HSE predicts that trigonal GaIn₂Te₃ (space group No. 164) (+2% (0001) biaxial strain) has a calculated bandgap energy of 0.00 eV.
GFN1-xTB (tight binding) gives GeSiC2 (space group P-4m2) (+2.4% biaxial strain in the (001) plane) a calculated bandgap energy of 2.36 eV.
r²SCAN gives hexagonal In₃Cu₂La (space group No. 191) a calculated bandgap energy of 0.00 eV.
HSE predicts that hexagonal Ru₆GeSi₂ (space group No. 174) has a calculated bandgap energy of 0.00 eV.
HSE predicts that tetragonal Zn₂PS₄ (space group No. 121) has a calculated bandgap energy of 0.00 eV.
HSE predicts that tetragonal Cd₂Pt₂Ba (space group No. 139) (at 3 gigapascals) has a calculated bandgap energy of 0.00 eV.
N12 predicts that hcp Ru has a calculated bandgap energy of 0.00 eV. As measured, it has a band gap of 0 eV (a metal, no gap).
HSE predicts that trigonal Ga₂AlIn₃Sb₆ (space group No. 157) has a calculated bandgap energy of 0.41 eV.
DD-r2SCANH predicts that monoclinic BiLaO₂Se (space group No. 11) (+3% uniaxial strain parallel to [001]) has a calculated bandgap energy of 3.34 eV.
HSEsol predicts that tetragonal BiOBr has a calculated bandgap energy of 3.04 eV. In experiments on it, the band gap is 2.7 eV.
MN15-L gives trigonal InSc₅N₆ (space group No. 164) a calculated bandgap energy of 0.88 eV.
TM gives orthorhombic Al₃TlInSb₅ (space group No. 44) a calculated bandgap energy of 0.47 eV.
TASK predicts that trigonal Al₅GaSbAs₅ (space group No. 156) (-4.5% (0001) biaxial strain) has a calculated bandgap energy of 0.74 eV.
HSE12s predicts that trigonal Al₂In₄AsSb₅ (space group No. 156) has a calculated bandgap energy of 0.30 eV.
HSE gives trigonal Sc₂GeSb₂Te₇ (space group No. 164) a calculated bandgap energy of 0.58 eV.
DFT-LDA gives LiS8 (space group P-1) (at 4.5 GPa) a calculated bandgap energy of 0.00 eV.